Simulation summary

Calculations on BiPtS (P213) with r²SCAN, from the optical spectrum yield a plasma frequency ωp of the free electrons of 2.94 eV.
With r²SCAN+rVV10, we obtain for AgSn6As2P (R-3m) a mean atomic volume of 24.4 Å3/atom.
Calculations on β-gallium oxyhydroxide with r²SCAN yield a mean atomic volume of 7.9 Å3/atom. Experimentally, GaO(OH) (Pnma) has a volume of 8.22 Å³/atom (293 K, diffraction).
Calculations on RbYHg4 (P6/mmm) with r²SCAN yield a density of 9.04 g cm⁻³, an energy relative to competing phases of 34 meV per atom, a cohesive energy (E_coh) of 1.48 eV/atom and a DOS at the Fermi level of 0.53 per eV per atom.
With HSE, we obtain for Mg3ZnO4 (I4/mmm) a formation energy from the elements of -2.46 eV/atom.
Calculations on Tl4O (P-3m1) (wavelength: 633, thickness: 10) with r²SCAN yield a smallest principal value of ħω_p of 3.80 eV, an optical reflectivity at a wavelength of 633 nm of 55 %, a negative of the ratio of the real to the imaginary part of the permittivity at 633 nm of 0.00, a lightness L* of 77, an a* (redness/greenness) of 2 and a CIE b* of -5.
With r²SCAN+rVV10, we obtain for Zn3PI3 (Pm) a theoretical VBM–CBM gap of 2.54 eV.
Calculations on CsTaS3 (P63mc) with r²SCAN+rVV10 yield a theoretical VBM–CBM gap of 0.55 eV.
Calculations on HfSI (P42/mmc) with r²SCAN+rVV10, from the optical spectrum yield a plasma frequency ωp of the free electrons of 3.16 eV.
With HSE, we obtain for NaAg3O2 (Ibam) a theoretical Eg^dir of 1.79 eV, a density of 6.43 g cm⁻³ and an energy relative to competing phases of -16 meV per atom.
Calculations on zircon-type lutetium orthovanadate with r²SCAN yield a magnetization M of 0.00 μ_B/atom.
With r²SCAN+rVV10, we obtain for KCu2TaS4 (Ama2) a density of 4.32 g cm⁻³, an energy relative to competing phases of -8 meV per atom and a cohesive energy (E_coh) of 4.71 eV/atom.
Calculations on InAlO2 (I-42d) with HSE yield a magnetization M of 0.00 μ_B/atom.
With r²SCAN+rVV10, we obtain for Pb2Sn2S3I2 (P-3m1) an electron effective mass m* of 0.39 m_0.
Calculations on HgAsO3 (P63/mcm) with r²SCAN+rVV10 yield an electron effective mass m* of 0.22 m_0.
Calculations on La2Co2I (P63/mmc) with r²SCAN+rVV10 (remark: the magnetic order is undecided) yield a magnetization M of 0.50 μ_B/atom.
With r²SCAN, we obtain for YNb4TcOs4 (P4/mmm) a logarithmic average phonon frequency ω_log in r2SCAN of 14.4 meV, a clean-limit London penetration depth (r2SCAN) of 62 nm, a clean-limit coherence length (r2SCAN) of 185 nm, a spread of SC gap Δ(k) over the FS, r2SCAN of 107 % and a twice the first moment of the Eliashberg function α²F(ω) in r2SCAN of 162 meV².
Calculations on KNaB2O4 (C2) with r²SCAN yield a density of 2.44 g cm⁻³, an energy relative to competing phases of 18 meV per atom and a cohesive energy (E_coh) of 5.64 eV/atom.
With rev-vdW-DF2, we obtain for LiScBr4 (P2/c) a mean atomic volume of 26.4 Å3/atom.
With r²SCAN+rVV10, we obtain for Rb2GeIBr3 (Cm) a mean atomic volume of 37.4 Å3/atom.
Calculations on LiScS2 (R-3m) with r²SCAN, of the electrons alone, at long wavelengths yield a refractive index (RI) of 2.480 and a linear birefringence of 0.339.
Calculations on HfTa15O35 (Amm2) with GGA-PBEsol yield a formation energy from the elements of -2.78 eV/atom.
Calculations on Pd2In3 (P-3m1) with r²SCAN yield a solar absorptivity of a planar surface of 39 %, a negative of the ratio of the real to the imaginary part of the permittivity at 532 nm of 0.31, an optical reflectivity at a wavelength of 532 nm of 58 %, a luminous transmittance in daylight (10 nm film) of 23 %, a polarised reflectance contrast ΔR at 532 nm of 0 points and an ωp,mid/ωp,max (principal values) of 1.
Calculations on hafnia (C2/m) with r²SCAN yield a formation energy from the elements of -3.72 eV/atom. In the lab, HfO2 (monoclinic, P21/c) shows a formation enthalpy of -1144.7 kJ/mol (298 K).
With r²SCAN with independent particles and HSE06's gap, at 589 nm, we obtain for silver ditungstate (P-1) a Δn at 589 nm (for hν < direct Eg) of 0.119 and a real part of the refractive index at 589 nm (provided the direct gap exceeds the photon energy) of 2.27.
Calculations on BaCaAs2 (P-62m) with r²SCAN+rVV10 yield a mean atomic volume of 31.0 Å3/atom.
With r²SCAN+rVV10, we obtain for Ag2TeO3 (P21/c) a magnetization M of 0.00 μ_B/atom.
Calculations on RbF3 (Cmcm) with r²SCAN+rVV10 yield a mean atomic volume of 16.2 Å3/atom.
Calculations on silver tricyanomethanide (P21/m) with r²SCAN+D4 yield a min. optical phonon freq. (Γ point) of 18 cm-1 and a frequency of the highest optical mode at the Γ point (LO–TO splitting included) of 2286 cm-1.
Calculations on YRh2Pb (Fm-3m) with r²SCAN yield a theoretical VBM–CBM gap of 0.00 eV.
With r²SCAN+rVV10, we obtain for BiBO (C2) a lowest optic-mode frequency ω_opt,min of 58 cm-1, a frequency of the highest optical mode at the Γ point (LO–TO splitting included) of 1433 cm-1, a total bandwidth of hyperbolic dispersion of 628 cm-1 and a wavenumber of the lowest infrared-active vibration of 58 cm-1.
With r²SCAN, we obtain for RbPd2Sb2 (C2/m) a formation energy from the elements of -0.54 eV/atom.